DFT results

- InNbMoTe4 (Pbcm): HSE06 atomic volume 29.2 A^3/atom
- MgMnNi4SnGe (F-43m): r2SCAN atomic volume 13.1 A^3/atom
- W2Mo5Tc4RuAl2 (P4/mmm): PBEsol atomic volume 14.7 A^3/atom
- Ta2Zn3Al14Ge (I4/mmm): r2SCAN atomic volume 15.7 A^3/atom
- HgZnI4 (I41cd): r2SCAN atomic volume 41.7 A^3/atom
- InGa2AlAs4 (I-42m): HSE06 atomic volume 24.2 A^3/atom
- ScAl6N7 (P63): r2SCAN atomic volume 10.9 A^3/atom
- BiScO3 (R-3): r2SCAN atomic volume 13.8 A^3/atom; vs observed: BiScO3 (C2): volume 13.73 Å³/atom (diffraction)
- calcite-type ScBO3: r2SCAN+rVV10 atomic volume 9.9 A^3/atom; vs observed: volume 9.93 Å³/atom (diffraction)
- ZnAs2Cl2 (P-3m1): rev-vdW-DF2 atomic volume 23.3 A^3/atom
- SiSeS (P3221): r2SCAN atomic volume 39.4 A^3/atom
- CsRbKSb (F-43m): r2SCAN+rVV10 atomic volume 40.9 A^3/atom